Formula, Space group, experiment, Method, Formation energy [eV/atom]
NaAgAl2O4, Pc, -, r2SCAN meta-GGA, -2.47
RbNa2Al4Hf6N13, P-3m1, -, r²SCAN+rVV10, -1.64
YVRu2, P4/mmm, -, r2SCAN meta-GGA, -0.26
Ag3V4O12, C2/m, -, r2SCAN meta-GGA, -1.89
Lu8Si8O27, P1, -, r2SCAN meta-GGA, -3.40
YZr3N4, P63mc, -, r2SCAN meta-GGA, -1.87
WTe, P6_3/m, -, r²SCAN+rVV10, -0.03
Y2Cu2O5, Pna2_1, "formation enthalpy = -2210 kJ/mol (powder, 298.15 K)", r²SCAN+U+rVV10, -2.54
Mo3Ge2Si4, I4/mmm, -, r2SCAN meta-GGA, -0.34
Cu3Ta4O12, R32, -, r2SCAN meta-GGA, -2.37
GaMo7Si15PO48, P1, -, r²SCAN+U, -2.62
LiCo4P12, Im-3, -, r2SCAN meta-GGA, -0.49
KCuHfTe3, Cmcm, -, r²SCAN+rVV10, -0.90
GaAlCr2O6, R3, -, HSE06 hybrid DFT, -2.43
CsTb7Ni4Cu12Si14Sb2, P4mm, -, r2SCAN meta-GGA, -0.65
K2NaYF6, P2_1/c, -, r²SCAN+rVV10, -3.61
SrCu3O4, Pm-3n, -, r²SCAN+U, -1.33
MgPtTe, F-43m, -, r²SCAN+rVV10, -0.70
Li4Ba3Cu2Ge2SiS12, C2, -, r2SCAN meta-GGA, -1.33
Bi4Nb10WTcO36, P-1, -, r2SCAN meta-GGA, -2.48
WMo2Te6, Cmcm, -, r²SCAN+rVV10, -0.23
Na3MgP2O6N, C222_1, -, r²SCAN+rVV10, -2.33
HfZn, Pm-3m, -, r2SCAN meta-GGA, -0.23
AcTaO4, P2/c, -, r2SCAN meta-GGA, -3.51
Os2TaAl, Fm-3m, -, r2SCAN meta-GGA, -0.65
Cd14SnTe16, I-42m, -, r²SCAN+rVV10, -0.40
strontium monoaluminate, P2_1, "formation enthalpy = -2325 kJ/mol, or -3.442 eV/atom (298 K, Barin's thermochemical tables)", r²SCAN+rVV10, -3.36
FeNi6Al, P4/mmm, -, r2SCAN meta-GGA, -0.28
lanthanum sesquioxide, Pnma, "La2O3 (hexagonal, P-3m1): formation enthalpy = -3.718 eV/atom (298.15 K)", r2SCAN meta-GGA, -3.59
WMoSe3S, P-3m1, -, HSE06+D3, -0.74
Mg16Cd7GeSe8S16, Pm, -, HSEsol, -1.23
KAg3GaTa3O12, P2_1/m, -, r2SCAN meta-GGA, -2.07